formula & space group & method & remark & result & lab value \\
\hline
monoclinic Cr2Nb2C3 & C2/m, #12 & r2SCAN meta-GGA & - & highest magnetic moment on any atom 1.20 μB; volume magnetization μ0M 0.00 T; abs(P(EF)) 0.00 %; energy gain of the FM state over the most stable alternative spin configuration -45 meV per magnetic atom & - \\
PdPtF6 & R-3 & r2SCAN0 & - & highest magnetic moment on any atom 1.52 μB; volume magnetization μ0M 0.22 T; energy gain of the FM state over the most stable alternative spin configuration 2 meV per magnetic atom & saturation moment per atom 0.212 μB (LiSbF6 type, 4.2 K, magnetization vs 1/H) \\
rhombohedral Ru4Co3 & R-3m, #166 & r2SCAN meta-GGA & - & highest magnetic moment on any atom 2.20 μB; volume magnetization μ0M 1.49 T; abs(P(EF)) 28 %; energy gain of the FM state over the most stable alternative spin configuration 17 meV per magnetic atom & - \\
triclinic In32TcAs7P24 & P1, #1 & r2SCAN+rVV10 & the magnetic order is undecided & highest magnetic moment on any atom 1.67 μB; volume magnetization μ0M 0.00 T; energy gain of the FM state over the most stable alternative spin configuration -1 meV per magnetic atom & - \\
Ni2CrTe3 & P3m1 & r2SCAN+rVV10 & the magnetic order is undecided & highest magnetic moment on any atom 3.23 μB; volume magnetization μ0M 0.00 T; abs(P(EF)) 0.00 %; energy gain of the FM state over the most stable alternative spin configuration -2 meV per magnetic atom & - \\
trigonal AlMn8NbHf2 & P3m1, #156 & r2SCAN meta-GGA & - & highest magnetic moment on any atom 3.84 μB; volume magnetization μ0M 0.33 T; abs(P(EF)) 2 %; energy gain of the FM state over the most stable alternative spin configuration -202 meV per magnetic atom & - \\
hexagonal Bi3Gd & P63/mmc, #194 & r2SCAN+rVV10 & - & highest magnetic moment on any atom 7.14 μB; volume magnetization μ0M 0.00 T; abs(P(EF)) 0.00 %; energy gain of the FM state over the most stable alternative spin configuration -10 meV per magnetic atom & - \\
tetragonal Fe4NdB4 & P42/n, #86 & r2SCAN meta-GGA & 4f moments left out & highest magnetic moment on any atom 1.82 μB; volume magnetization μ0M 0.00 T; abs(P(EF)) 0.00 %; energy gain of the FM state over the most stable alternative spin configuration -112 meV per magnetic atom & Fe4NdB4 (phase not stated): saturation moment per atom 0.189 μB (4.2 K, magnetisation in 1.8 T) \\
orthorhombic Ir2Y5Te2 & Cmce, #64 & r2SCAN+rVV10 & the magnetic order is undecided & highest magnetic moment on any atom 0.07 μB; volume magnetization μ0M 0.05 T; abs(P(EF)) 16 % & - \\
Sc2MgN & P63/mmc & r2SCAN meta-GGA & - & highest magnetic moment on any atom 0.18 μB; volume magnetization μ0M 0.00 T; abs(P(EF)) 0.00 %; energy gain of the FM state over the most stable alternative spin configuration -5 meV per magnetic atom & - \\
pyroxene MnCaGe2O6 & - & r2SCAN+U+rVV10 & - & highest magnetic moment on any atom 4.20 μB; volume magnetization μ0M 0.00 T; energy gain of the FM state over the most stable alternative spin configuration -10 meV per magnetic atom & ordered moment 4.1 μB (for Mn, 1.4 K) \\
ZnNiAl4O8 & R3m & r2SCAN meta-GGA & - & highest magnetic moment on any atom 1.61 μB; volume magnetization μ0M 0.00 T; energy gain of the FM state over the most stable alternative spin configuration -10 meV per magnetic atom & - \\
rhombohedral Al15Mg8CuO32 & R-3m, #166 & PBE0 & the magnetic order is undecided & highest magnetic moment on any atom 1.10 μB; volume magnetization μ0M 0.04 T & - \\
GdPtAl2 & Cmcm & r2SCAN meta-GGA & the magnetic order is undecided & highest magnetic moment on any atom 7.10 μB; volume magnetization μ0M 0.00 T; abs(P(EF)) 0.00 %; energy gain of the FM state over the most stable alternative spin configuration -2 meV per magnetic atom & - \\
orthorhombic MoPt31S32 & Imm2, #44 & r2SCAN meta-GGA & - & highest magnetic moment on any atom 2.34 μB; volume magnetization μ0M 0.00 T; energy gain of the FM state over the most stable alternative spin configuration -1 meV per magnetic atom & - \\
trigonal MnCa2F6 & P-3m1, #164 & r2SCAN+U & - & highest magnetic moment on any atom 4.37 μB; volume magnetization μ0M 0.00 T; energy gain of the FM state over the most stable alternative spin configuration -4 meV per magnetic atom & - \\
MoPt2-type VPt2 & Immm & r2SCAN meta-GGA & - & highest magnetic moment on any atom 1.11 μB; volume magnetization μ0M 0.00 T; abs(P(EF)) 0.00 %; energy gain of the FM state over the most stable alternative spin configuration -53 meV per magnetic atom & - \\
triclinic Cu3MnSi8P12 & P1, #1 & r2SCAN meta-GGA & the magnetic order is undecided & highest magnetic moment on any atom 3.69 μB; volume magnetization μ0M 0.11 T; abs(P(EF)) 67 %; energy gain of the FM state over the most stable alternative spin configuration 2 meV per magnetic atom & - \\
monoclinic PtSc4Te & P21/m, #11 & r2SCAN meta-GGA & the magnetic order is undecided & highest magnetic moment on any atom 0.13 μB; volume magnetization μ0M 0.04 T; abs(P(EF)) 1 %; energy gain of the FM state over the most stable alternative spin configuration 2 meV per magnetic atom & - \\
γ-tungsten oxide (W18O49) & - & r2SCAN+U+rVV10 & the magnetic order is undecided & highest magnetic moment on any atom 0.43 μB; volume magnetization μ0M 0.00 T; abs(P(EF)) 0.00 %; energy gain of the FM state over the most stable alternative spin configuration -8 meV per magnetic atom & - \\
delta-V2LiO5 & - & r2SCAN meta-GGA & - & highest magnetic moment on any atom 0.35 μB; volume magnetization μ0M 0.00 T; energy gain of the FM state over the most stable alternative spin configuration -12 meV per magnetic atom & - \\
GaV2N MAX phase & - & r2SCAN+rVV10 & - & highest magnetic moment on any atom 0.73 μB; volume magnetization μ0M 0.00 T; abs(P(EF)) 0.00 %; energy gain of the FM state over the most stable alternative spin configuration -7 meV per magnetic atom & - \\
orthorhombic BeY4S2 & Cmcm, #63 & r2SCAN meta-GGA & the magnetic order is undecided & highest magnetic moment on any atom 0.06 μB; volume magnetization μ0M 0.05 T; abs(P(EF)) 1 % & - \\
monoclinic Zr16HfPb15O48 & Cm, #8 & r2SCAN meta-GGA & - & highest magnetic moment on any atom 0.14 μB; volume magnetization μ0M 0.01 T; abs(P(EF)) 19 % & - \\
orthorhombic CoCuLi2O4 & Imma, #74 & r2SCAN meta-GGA & - & highest magnetic moment on any atom 0.97 μB; volume magnetization μ0M 0.00 T; energy gain of the FM state over the most stable alternative spin configuration -21 meV per magnetic atom & - \\
orthorhombic nickel orthotitanate (Ni2TiO4) & Cmmm, #65 & r2SCAN meta-GGA & - & highest magnetic moment on any atom 1.58 μB; volume magnetization μ0M 0.00 T; energy gain of the FM state over the most stable alternative spin configuration -151 meV per magnetic atom & - \\
Zn16Hf15MoO48 & P1 & r2SCAN meta-GGA & the magnetic order is undecided & highest magnetic moment on any atom 1.05 μB; volume magnetization μ0M 0.02 T; energy gain of the FM state over the most stable alternative spin configuration 0.0 meV per magnetic atom & - \\
orthorhombic GaFe2 & Pnma, #62 & r2SCAN meta-GGA & - & highest magnetic moment on any atom 2.67 μB; volume magnetization μ0M 1.57 T; abs(P(EF)) 14 %; energy gain of the FM state over the most stable alternative spin configuration 119 meV per magnetic atom & - \\
monoclinic MoGaLaCaO6 & Pc, #7 & r2SCAN+U & the magnetic order is undecided & highest magnetic moment on any atom 1.08 μB; volume magnetization μ0M 0.19 T; energy gain of the FM state over the most stable alternative spin configuration 1 meV per magnetic atom & - \\
Ce2Mn3Cu9P7 & P-6 & r2SCAN meta-GGA & the magnetic order is undecided & highest magnetic moment on any atom 3.91 μB; volume magnetization μ0M 0.00 T; abs(P(EF)) 0.00 %; energy gain of the FM state over the most stable alternative spin configuration -89 meV per magnetic atom & - \\
Ruddlesden-Popper distrontium iridium tetroxide & - & r2SCAN meta-GGA & the magnetic order is undecided & highest magnetic moment on any atom 0.47 μB; volume magnetization μ0M 0.12 T; abs(P(EF)) 81 %; energy gain of the FM state over the most stable alternative spin configuration 0.0 meV per magnetic atom & ordered moment 0.3 μB (for Ir), saturation moment per atom 0.02 μB (weak ferromagnetic net moment from canted spins) \\
monoclinic Ru4U2Y3 & C2/m, #12 & r2SCAN meta-GGA & - & highest magnetic moment on any atom 1.82 μB; volume magnetization μ0M 0.26 T; abs(P(EF)) 33 %; energy gain of the FM state over the most stable alternative spin configuration 12 meV per magnetic atom & - \\